According to r2SCAN meta-GGA, F₂N₂Ti₃ in R3̄m, rhombohedral has a mean atomic volume of 10.8 Å^3/atom. According to r2SCAN meta-GGA, Ag₁₃N₁₁Ta₁₂ in P6̄m2, hexagonal has a mean atomic volume of 13.4 Å^3/atom. At the r²SCAN+U level, Cu₁₆O₂₄Sr₇Zn in Pmm2, orthorhombic shows a mean atomic volume of 12.9 Å^3/atom. According to r2SCAN meta-GGA, Ba₂Cl₂Nb₇O₈ in I4/mmm, tetragonal has a mean atomic volume of 15.5 Å^3/atom. According to r2SCAN meta-GGA, Ba6Pb2Ti3SnO18 in Cm has a mean atomic volume of 14.1 Å^3/atom. According to r²SCAN+rVV10, Cd₁₂Hg₅PbS₁₂Se₆ in Cm, monoclinic has a mean atomic volume of 26.7 Å^3/atom. At the r2SCAN meta-GGA level, BeB2 in P-3m1 shows a mean atomic volume of 7.3 Å^3/atom. According to r2SCAN meta-GGA, CaNdO₄Sc in Pnma, orthorhombic has a mean atomic volume of 13.4 Å^3/atom. According to r2SCAN meta-GGA, BeN₃PZn in Pna2₁, orthorhombic has a mean atomic volume of 9.1 Å^3/atom. According to r2SCAN meta-GGA, Ni₂SiV₃ in Fd3̄m, cubic has a mean atomic volume of 12.4 Å^3/atom. At the r2SCAN meta-GGA level, CaN₃SiTi₄ in Pmma, orthorhombic shows a mean atomic volume of 14.6 Å^3/atom. According to r2SCAN meta-GGA, Co3InN in Pm-3m has a mean atomic volume of 11.1 Å^3/atom. At the r2SCAN meta-GGA level, ScTaB3 in Cmcm (no spin) shows a mean atomic volume of 10.4 Å^3/atom. According to r2SCAN meta-GGA, Sr₁₂Bi₁₁Cu₁₂CmS₃₆ in Pm, monoclinic has a mean atomic volume of 22.8 Å^3/atom. At the r²SCAN0 level, BaCN₁₃Si₈Y₃ in P3, trigonal shows a mean atomic volume of 11.7 Å^3/atom. At the r2SCAN meta-GGA level, C₁₈CsGa₉O₆Ta₆Ti₂₄ in P6̄2m, hexagonal shows a mean atomic volume of 13.2 Å^3/atom. At the r2SCAN meta-GGA level, C₃Hf₂NNbSc in R3m, rhombohedral shows a mean atomic volume of 11.9 Å^3/atom. According to r2SCAN meta-GGA, HeNi₄P₁₂ in Im3̄, cubic has a mean atomic volume of 14.0 Å^3/atom. According to r2SCAN meta-GGA, O₂Si in Ia3̄d, cubic has a mean atomic volume of 17.2 Å^3/atom. Experiment gives O2Si (P3221) a volume of 12.55 Å³/atom (diffraction). At the r2SCAN meta-GGA level, NiPt in Pmma, orthorhombic shows a mean atomic volume of 13.2 Å^3/atom. According to r²SCAN+rVV10, PtSb2(PO4)2(P2O7)2 in R-3 has a mean atomic volume of 12.6 Å^3/atom. According to r2SCAN meta-GGA, Na2BeSiSe4 in Pc has a mean atomic volume of 23.4 Å^3/atom. According to r2SCAN meta-GGA, AgAl₃AsPS₂ in Pmc2₁, orthorhombic has a mean atomic volume of 21.5 Å^3/atom. At the r2SCAN meta-GGA level, C₂LiS₂TaTiZr in R3m, rhombohedral (without spin polarization) shows a mean atomic volume of 13.6 Å^3/atom.